{"compound": "1T-ZrS2", "space_group": "P-3m1", "expt.": "a = 3.68, c = 5.85 Å (CdI2 type)", "method": "HSE06", "unit cell dimension a [Å]": 3.676, "c-axis lattice parameter [Å]": 6.551}
{"compound": "perovskite NdScO3", "expt.": "a = 5.777, b = 8.005, c = 5.577 Å (diffraction, on the paper's own axes)", "method": "PBE+D3", "unit cell dimension a [Å]": 5.799, "b-axis lattice constant [Å]": 8.017, "c-axis lattice parameter [Å]": 5.572}
{"compound": "orthorhombic barium samarium indium telluride Ba2SmInTe5", "space_group": "Cmc21, orthorhombic", "expt.": "a = 4.535, b = 20.151, c = 14.086 Å (153 K, diffraction, on the paper's own axes)", "method": "B3LYP", "unit cell dimension a [Å]": 4.650, "b-axis lattice constant [Å]": 21.094, "c-axis lattice parameter [Å]": 14.675}
{"compound": "NaYbS2", "space_group": "R-3m", "expt.": "a = 3.91, c = 20 Å (diffraction)", "method": "BLYP", "unit cell dimension a [Å]": 4.033, "c-axis lattice parameter [Å]": 20.160}
{"compound": "rock salt LiI", "expt.": "a = 6 Å (rock salt, X-ray diffraction)", "method": "BLYP", "unit cell dimension a [Å]": 6.177}
{"compound": "hexagonal YNiAl intermetallic", "space_group": "P-62m, hexagonal", "expt.": "a = 7.036, c = 3.839 Å (polycrystal, powder X-ray diffraction)", "method": "rev-vdW-DF2", "unit cell dimension a [Å]": 6.923, "c-axis lattice parameter [Å]": 3.897}
{"compound": "hexagonal lutetium germanide Lu5Ge3", "space_group": "P63/mcm, hexagonal", "expt.": "a = 8.24, c = 6.17 Å (hexagonal)", "method": "rVV10", "unit cell dimension a [Å]": 8.320, "c-axis lattice parameter [Å]": 6.222}
{"compound": "orthorhombic LaFeO3", "space_group": "Pnma, orthorhombic", "expt.": "a = 5.56, b = 7.845, c = 5.544 Å (powder, X-ray diffraction, on the paper's own axes)", "method": "revPBE", "unit cell dimension a [Å]": 5.706, "b-axis lattice constant [Å]": 7.943, "c-axis lattice parameter [Å]": 5.588}
{"compound": "SnGeS3", "space_group": "P21/c", "expt.": "b = 10.22, c = 6.873 Å (on the paper's own axes)", "method": "vdW-DF-cx", "unit cell dimension a [Å]": 7.164, "b-axis lattice constant [Å]": 9.990, "c-axis lattice parameter [Å]": 6.862, "lattice parameter β [deg]": 105.09}
{"compound": "hexagonal CeNi2Al3 intermetallic", "space_group": "P6/mmm, hexagonal", "expt.": "a = 5.28, c = 4.04 Å (CaCu5 type superstructure)", "method": "r2SCANh", "unit cell dimension a [Å]": 5.316, "c-axis lattice parameter [Å]": 4.011}
{"compound": "antiferroelectric orthorhombic NaNbO3", "space_group": "Pbcm, orthorhombic", "expt.": "a = 3.915 Å (perovskite, on the paper's own axes)", "method": "optB86b-vdW", "unit cell dimension a [Å]": 5.512, "b-axis lattice constant [Å]": 5.583, "c-axis lattice parameter [Å]": 15.509}
{"compound": "cubic lithium copper titanium sulfide LiCu3TiS4", "space_group": "P-43m, cubic", "expt.": "a = 5.506 Å (single crystal, 293 K, single-crystal X-ray diffraction)", "method": "HSE06", "unit cell dimension a [Å]": 5.519}
{"compound": "rhombohedral MnPSe3", "space_group": "R-3, rhombohedral", "expt.": "a = 6.394, c = 20.019 Å (100 K)", "method": "r²SCAN", "unit cell dimension a [Å]": 6.387, "c-axis lattice parameter [Å]": 20.963}
{"compound": "cotunnite-type BaH2", "expt.": "a = 6.782, b = 4.16, c = 7.843 Å (orthorhombic cotunnite-type, 298 K, Pnma setting, neutron powder diffraction, on the paper's own axes)", "method": "BEEF-vdW", "unit cell dimension a [Å]": 6.902, "b-axis lattice constant [Å]": 4.179, "c-axis lattice parameter [Å]": 7.933}
{"compound": "rhombohedral lithium calcium osmium oxide LiCa3OsO6", "space_group": "R-3c, rhombohedral", "expt.": "a = 9.274, c = 10.78 Å (290 K, diffraction)", "method": "revPBE+D3", "unit cell dimension a [Å]": 9.236, "c-axis lattice parameter [Å]": 10.698}
{"compound": "P2Se5", "space_group": "P21/c", "method": "rVV10", "unit cell dimension a [Å]": 7.009, "b-axis lattice constant [Å]": 20.337, "c-axis lattice parameter [Å]": 5.770, "lattice parameter β [deg]": 113.61}
{"compound": "tetragonal BiOBr", "space_group": "P4/nmm, tetragonal", "expt.": "a = 3.928, c = 8.116 Å (tetragonal)", "method": "r2SCAN+D3", "unit cell dimension a [Å]": 3.918, "c-axis lattice parameter [Å]": 8.201}
{"compound": "monoclinic Ti3O5(OH)2", "space_group": "C2/m, monoclinic", "method": "revTPSS", "unit cell dimension a [Å]": 16.344, "b-axis lattice constant [Å]": 3.768, "c-axis lattice parameter [Å]": 9.426, "lattice parameter β [deg]": 99.58}
{"compound": "grossular garnet Ca3Al2Si3O12", "expt.": "a = 11.85 Å (grossularite)", "method": "HSE06", "unit cell dimension a [Å]": 11.849}
{"compound": "orthorhombic potassium copper thorium sulfide K3Cu3Th2S7", "space_group": "Cmcm, orthorhombic", "method": "vdW-DF2", "unit cell dimension a [Å]": 4.179, "b-axis lattice constant [Å]": 14.374, "c-axis lattice parameter [Å]": 25.411}
{"compound": "X2-Y2SiO5", "expt.": "a = 14.406, b = 6.728, c = 10.421 Å (diffraction, on the paper's own axes)", "method": "HSEsol", "unit cell dimension a [Å]": 14.333, "b-axis lattice constant [Å]": 6.685, "c-axis lattice parameter [Å]": 10.336, "lattice parameter β [deg]": 122.23}
{"compound": "xenotime TmPO4", "expt.": "a = 6.847, c = 5.994 Å (zircon)", "method": "AM05", "unit cell dimension a [Å]": 6.824, "c-axis lattice parameter [Å]": 5.933}
{"compound": "monoclinic molybdenum sulfide Mo2S3", "space_group": "P21/m, monoclinic", "method": "vdW-DF2", "unit cell dimension a [Å]": 6.321, "b-axis lattice constant [Å]": 3.342, "c-axis lattice parameter [Å]": 8.980, "lattice parameter β [deg]": 102.78}
{"compound": "β-HfB2O5", "expt.": "a = 4.385, b = 6.906, c = 8.976 Å (X-ray diffraction, on the paper's own axes)", "method": "vdW-DF2", "unit cell dimension a [Å]": 4.474, "b-axis lattice constant [Å]": 7.039, "c-axis lattice parameter [Å]": 9.135, "lattice parameter β [deg]": 90.75}